Calculated properties

Q: What does PBEsol give for O6Se2Sn (P2_1/c)?
A: The mean electronic relative permittivity is 3.666 and the long-wavelength refractive index (mean over directions) is 1.915.

Q: What does HSE06 give for ordered Cd0.25Mg0.75S0.5Te0.5 (Pm) (ε_biax = -0.75% in the (001) plane)?
A: The theoretical band gap is 1.8 eV.

Task: estimate the WC result for GaAsTe2 (R-3m).
Answer: volume 26 Å³ per atom

Task: estimate the HSE06 result for WGe2 (tungsten digermanide) (I4/mmm).
Answer: density of states within about 0.2 eV of the Fermi level 0.108 states/eV per atom

Task: estimate the PBEsol result for Sr2Y (I4/mmm) (same cell size and shape as Sr2Ca) (remark: doubtful).
Answer: density of states within about 0.2 eV of the Fermi level 2.185 states/eV per atom, Drude plasma energy (mean over directions) 2.113 eV, Drude plasma energy (in the basal plane) 2.311 eV and Drude plasma energy (along c) 1.648 eV

Task: estimate the PBEsol result for ordered Mg0.2Cd0.8Se (I-4m2).
Answer: hole mass (harmonic mean over directions) 0.223 m_e, shear modulus (Hill average) 15.30 GPa, Young's modulus (Hill average) 41.72 GPa, elastic constant C11 76.72 GPa and elastic constant C12 31.96 GPa

Q: What does r2SCAN+D3(BJ) give for TiSnTaS6 (P3m1) (remark: without LO-TO splitting)?
A: The highest zone-center phonon frequency is 393 cm⁻¹.

Q: What does rVV10 give for Nb2CdCl6 (C2/m) (remark: without LO-TO splitting)?
A: The highest zone-center phonon frequency is 335 cm⁻¹.

Q: What does PBEsol give for Br6HgInK (P312)?
A: The theoretical smallest direct gap is 2.168 eV.

Q: What does GW (G0W0 from r2SCAN) give for As2CaGa2 (R-3m)?
A: The theoretical smallest direct gap is 0.618 eV.

Task: estimate the r2SCAN result for Al4NbW3 (Pm) (same cell size and shape as Ti3NbAl4).
Answer: density of states within about 0.2 eV of the Fermi level 0.498 states/eV per atom

Task: estimate the Hartree-Fock result for Ga2Al4AsSb5 (P3m1).
Answer: volume 29 Å³ per atom

Task: estimate the PBEsol result for CPbY3 (Pm-3m).
Answer: bulk modulus 85 GPa

Task: estimate the PBEsol result for Ta2Al3Pb (Fmmm).
Answer: volume 22 Å³ per atom

Experiment gives unstrained Ag2CdS4Si (Pmn21) a band gap of 2.56 eV (powder, diffuse reflectance).
Q: What does B1WC give for Ag2CdS4Si (Pmn2_1) (ε_biax = +0.8% in the (010) plane)?
A: The theoretical smallest direct gap is 2.111 eV.

Task: estimate the HSE06+BSE result for wurtzite beryllium monosulfide (ε_biax = -1.5% in the (11-20) plane) (remark: doubtful: the reference from which the result counts may be unsound).
Answer: binding energy of the lowest direct exciton 0.309 eV

Task: estimate the PBEsol result for CoRuScZr (P4mm) (ε_biax = -2.4% in the (100) plane) (remark: without LO-TO splitting).
Answer: highest zone-center phonon frequency 327 cm⁻¹

Task: estimate the PET-OMat-S (machine-learned potential) result for As2Ba2Mg2O (P6_3/mmc).
Answer: elastic constant C44 35.42 GPa, Poisson's ratio (Hill average) 0.255, longitudinal speed of sound in a polycrystal 4.304 km/s, transverse speed of sound in a polycrystal 2.470 km/s and elastic Debye temperature 276.9 K

In experiments on BiTaO4 (Pnna), the volume is 13.72 Å³/atom (diffraction).
Task: estimate the PBEsol result for BiTaO4 (C2).
Answer: volume 15 Å³ per atom

Q: What does GAM give for CaMg2Te3 (C2/m)?
A: The volume is 30 Å³ per atom.

Measurements on LaYO3 (Pnma) find a static permittivity of 29 (film, La2O3 and Y2O3 combined 1:1).
Task: estimate the PBEsol result for orthorhombic lanthanum yttriate (ε_biax = +2.4% in the (001) plane).
Answer: static dielectric constant 36

Task: estimate the rVV10 result for AlSeCl7 (P1) (at 8 GPa) (remark: without LO-TO splitting).
Answer: highest zone-center phonon frequency 557 cm⁻¹

Q: What does HSE06 give for ordered In0.25Al0.75Sb0.25As0.75 (P3m1)?
A: The volume is 26 Å³ per atom.

Q: What does r2SCAN+rVV10 give for HfSe2SnTe2 (P-3m1) (remark: doubtful: it includes the strain energy of another functional's geometry)?
A: The formation energy is -0.7 eV per atom.

Q: What does PBEsol give for P-AlCTi3 (ε_biax = +2.4% in the (001) plane)?
A: The volume is 15 Å³ per atom.

Task: estimate the HISS result for B4MnW (Immm).
Answer: density of states within about 0.4 eV of the Fermi level 0.191 states/eV per atom, spin polarisation near the Fermi level 31.37 % and largest spin moment on one atom 4.160 μB

Q: What does PBEsol give for Al3BaH3Sn3Sr2 (R3)?
A: The theoretical smallest direct gap is 1.182 eV.

Q: What does PET-OMAD-S (machine-learned potential) give for Ga3Y (Pm-3m)?
A: The volume is 19 Å³ per atom.

Task: estimate the LDA result for SrS2 (strontium disulfide) (C2/c).
Answer: volume 24 Å³ per atom

Q: What does LDA give for MgSe2Sn (P6_3mc)?
A: The theoretical band gap is 0.8 eV.

Q: What does SOGGA give for Cd2OTe (Pnma)?
A: The formation energy is -0.6 eV per atom.

Q: What does rVV10 give for CN3V2W2 (Pmm2)?
A: The density of states within about 0.2 eV of the Fermi level is 0.302 states/eV per atom.